Computed values

* C6H4BrNO (P21, no. 4), at 4 GPa: rVV10 hole mass (harmonic mean over directions) 2.747 m_e
* Au5NiAs (P4/mmm, no. 123): PBEsol density of states within about 0.2 eV of the Fermi level 0.578 states/eV per atom, elastic constant C11 166.7 GPa, elastic constant C12 129.2 GPa, elastic constant C13 126.3 GPa, elastic constant C33 157.5 GPa, elastic constant C44 31.82 GPa
* Ti6CoCu (I4/mmm): SevenNet-l3i5 (machine-learned potential) lowest optical phonon at the zone centre (negative if imaginary) 100.6 cm⁻¹
* Sc3Co2Al4 (P-6, no. 174), no spin: MS0 volume 16.4 Å³ per atom
* BaSrIrMg (R3m), -1.2% biaxial strain in the (0001) plane: PBEsol (remark: doubtful) mean Fermi velocity 3.168 10⁵ m/s
* LaAu4Zn3 (P4/mmm, no. 123): HSE06 lowest optical phonon at the zone centre (negative if imaginary) -31.21 cm⁻¹
* MoVS3Se (Pm, no. 6): r2SCAN+rVV10 calculated band gap 0.00 eV
* MgTl2CdF6 (P4/mmm, no. 123), at 3 GPa: HSE06 calculated band gap 5.04 eV
* V5Pt3 (P-4m2, no. 115): r2SCAN density of states within about 0.2 eV of the Fermi level 1.368 states/eV per atom
* C18H10Cl2 (P-1, no. 2), at 3 GPa: HISS calculated smallest direct gap 1.710 eV, hole mass (harmonic mean over directions) 1.954 m_e
* SrNiHgGa2 (P4/mmm): SevenNet-0 (machine-learned potential) lowest optical phonon at the zone centre (negative if imaginary) -78.86 cm⁻¹
* MnAl (Pm-3m), +1.5% uniaxial strain along [111], other dimensions held: TM net moment 0.95 μB per atom
* 3R-TaS2, -0.5% uniaxial strain along [1-100]: r2SCAN+D3(BJ) volume 19.4 Å³ per atom [measured: unstrained TaS2 (Fmm2): volume = 35.06 Å³/atom (diffraction)]
* Co6AlGaSi4 (P6/mmm, no. 191): r2SCAN (remark: doubtful) net moment 0.15 μB per atom
* Ca3In2Ge4 (C2/m, no. 12): PBEsol calculated band gap 0.00 eV
* YP (Pm-3m, no. 221): PBEsol energy of formation -1.16 eV per atom [measured: YP (NaCl type, Fm-3m): formation enthalpy = -73.7 kcal/mol]
* ordered Zn0.25Cd0.75Te (Pm-3m, no. 221): PET-OMat-S (machine-learned potential) shear modulus (Hill average) 21.86 GPa, Young's modulus (Hill average) 56.54 GPa, elastic constant C11 84.70 GPa, elastic constant C12 25.99 GPa, elastic constant C44 17.92 GPa, Poisson's ratio (Hill average) 0.293
* ordered TlBr0.8I0.2 (C2/m, no. 12), +3% biaxial strain in the (001) plane: evGW0@PBEsol calculated band gap 3.10 eV
* CrSeO6 (P4/mmm, no. 123): CHGNet 0.3.0 (machine-learned potential) (remark: without LO-TO splitting) top optical phonon 633 cm⁻¹
* MgWO4 (I41/a, no. 88): r2SCAN calculated smallest direct gap 3.309 eV [measured: MgWO4 (wolframite, monoclinic, P2/c): band gap = 4.06 eV]
* Nb2Mo5 (I4/mmm, no. 139), -0.8% uniaxial strain along [110]: SG4 density of states within about 0.2 eV of the Fermi level 0.538 states/eV per atom
* Ac2NOCl (P3m1, no. 156): PBEsol lattice constant a 4.193 Å, lattice constant c 7.418 Å, density 7.638 g/cm³, mean distance to the nearest neighbour 2.591 Å
* MgZrCu (P4/nmm, no. 129): rev-vdW-DF2 volume 18.9 Å³ per atom
* PtAgSn6 (R-3, no. 148): r2SCAN volume 25.2 Å³ per atom